- Ta₂W₃Nb₂ [R3̄m, no. 166]: DFT-PBEsol density of states within about 0.2 eV of the Fermi energy 0.818 states/eV per atom, shear modulus (VRH average) 69.63 GPa, Young's modulus (Voigt–Reuss–Hill average) 190.9 GPa, C11 338.9 GPa, C12 194.6 GPa, C13 209.7 GPa
- BaPdAuGa [R3m], on the lattice of BaPdCuGa: TPSS density of states within about 0.2 eV of the Fermi energy 0.546 states/eV per atom, average Fermi velocity 5.713 10⁵ m/s
- ordered In₀.₇₅Ga₀.₂₅Te₀.₅S₀.₅ [F222, no. 22], at 3 GPa: DFT-r2SCAN (remark: doubtful: the k-mesh, or the interpolation on it, may be too coarse) cell parameter a 6.862 Å, lattice constant b 10.93 Å, length of lattice vector c 11.21 Å, ρ 5.798 g/cc, min. Ga–1NN distance 3.299 Å, largest Ga–ligand distance in the first coordination shell 3.431 Å
- SnSc₆Te₁₀ [R3̄m, no. 166]: r²SCAN+D3(BJ) ρ 5.393 g/cc, mean nearest-neighbour distance 2.901 Å, cell parameter a 4.157 Å, length of lattice vector c 102.7 Å, Sc-site bond length averaged over the 6 nearest neighbours 2.943 Å
- MgLa₂MoO₆ [R3̄, no. 148]: WC magnetization M 0.20 μB per atom
- ordered NbHfS₃.₅Te₀.₅ [Pm, no. 6]: r²SCAN+D3(BJ) ρ 5.667 g/cc, mean nearest-neighbour distance 2.517 Å, cell parameter a 6.012 Å, lattice constant b 3.463 Å, length of lattice vector c 12.59 Å, lattice parameter β (conventional cell) 90.71 deg
- FeNiAl₂ [P4/mmm, no. 123]: SevenNet-0 (machine-learned potential) volume 11.9 Å3/atom
- VMoS₂Te₂ [R3m, no. 160], same cell size and shape as WMoS₂Te₂: r²SCAN+D3(BJ) mean nearest-neighbour distance 2.491 Å, V-site bond length averaged over the 6 nearest neighbours 2.521 Å
- Hf₃GeN₂ [P6₃/mmc, no. 194]: DFT-r2SCAN volume 13.8 Å3/atom
- Cs2PdF3Br [Amm2]: DFT-r2SCAN (remark: doubtful) electron effective mass m* 2.15 mₑ
- YSc₃Sb₃Te [Imma, no. 74]: DFT-r2SCAN density of states within about 0.4 eV of the Fermi energy 0.352 states/eV per atom, energy relative to the Amm2 ordering 14.09 meV atom⁻¹
- CuTa₂Sb₃ [P4̄m2, no. 115]: DFT-r2SCAN ρ 11.12 g/cc, mean nearest-neighbour distance 2.791 Å, cell parameter a 3.758 Å, length of lattice vector c 8.361 Å, Ta-site bond length averaged over the 9 nearest neighbours 2.875 Å
- Co₄Au [I4/m, no. 87], non-spin-polarized: DFT-PBEsol volume 11.3 Å3/atom
- Nb₅Te₂ [I4/mmm, no. 139], -2% equibiaxial strain in (001): rev-vdW-DF2 volume 20.6 Å3/atom
- HfPdAg [I4mm, no. 107]: HSE12s density of states within about 0.2 eV of the Fermi energy 0.278 states/eV per atom, average Fermi velocity 6.872 10⁵ m/s
- Ga3Al2As5 [I-4m2]: DFT-PBEsol electron effective mass m* 0.06 mₑ
- Y₄S₃O₄ [Amm2, no. 38]: SevenNet-l3i5 (machine-learned potential) shear modulus (VRH average) 39.05 GPa, Young's modulus (Voigt–Reuss–Hill average) 102.2 GPa, isotropic Poisson ratio (VRH) 0.308, polycrystalline longitudinal sound velocity 5.590 km/s, polycrystalline shear wave velocity 2.942 km/s, elastic Debye temperature θ_D 379.0 K
- TiTaRe₃ [Fmm2, no. 42], -3.6% equibiaxial strain in (001): DFT-r2SCAN density of states within about 0.2 eV of the Fermi energy 0.541 states/eV per atom, strain energy E_s 65.63 meV atom⁻¹, average in-plane stress (σ_xx + σ_yy)/2 (tensile > 0) -20.11 GPa
- TiMo₂TaS₈ [P6̄m2, no. 187], uniaxially strained by +1.6% along [11̄00]: TPSS density of states within about 0.4 eV of the Fermi energy 0.313 states/eV per atom
- Au₆Pt₅ [Immm, no. 71]: DFT-r2SCAN density of states within about 0.4 eV of the Fermi energy 0.721 states/eV per atom
- TiSi₃NbC₅ [P3m1, no. 156], uniaxially strained by -1% along [0001]: DFT-PBEsol volume 11.5 Å3/atom
- In₂Al₂BP₅ [Cm, no. 8], +1.2% equibiaxial strain in (010): GFN1-xTB (tight binding) volume 21.4 Å3/atom
- Ba₃Fe₂O₅ [Immm, no. 71]: PBEsol+DMFT largest paramagnetic-state d-shell local moment at long times 3.804 Bohr magnetons, maximum short-time (τ = 0) d-shell moment 3.850 Bohr magnetons
- BaAg₂Si [P6₃/mmc, no. 194]: PET-MAD-S 1.6 (machine-learned potential) incompressibility 46 GPa
- Mg₃SSeTe [Imm2, no. 44]: BLYP+D3(BJ) ΔH_f -1.35 eV per atom
- Ba₂Si₃O₈ [P2₁, no. 4], +0.75% equibiaxial strain in (001): TASK electron effective mass m* 0.51 mₑ
- LaScOSe₂ [P4/nmm, no. 129]: DFT-r2SCAN hole effective mass m_h* harmonically averaged over directions 0.709 mₑ
- MgTi₃Fe₄ [R3̄m, no. 166]: DFT-r2SCAN (remark: doubtful) density of states within about 0.2 eV of the Fermi energy 0.653 states/eV per atom, spin polarization near the Fermi level -13.66 %, largest atomic spin magnetic moment 2.416 Bohr magnetons
- Cd₂PtO₄ [Cmmm, no. 65]: BEEF-vdW electron effective mass m* 0.26 mₑ
- C₁₁H₂₄Cl₆In₂Te₂ [P1̄, no. 2]: r²SCAN+D3(BJ) ΔH_f -0.38 eV per atom
- delafossite PdCoO₂, strained +2.4% in shear between [11̄00] and [0001]: N12 computed VBM–CBM gap 0.00 eV; vs expt.: unstrained PdCoO2 (delafossite, R-3m): band gap 0 eV (metallic, no gap)
- Ag₈CuSb₃ [P3m1, no. 156]: SevenNet-0 (machine-learned potential) (remark: without LO-TO splitting) ω_max(Γ) 188 cm^-1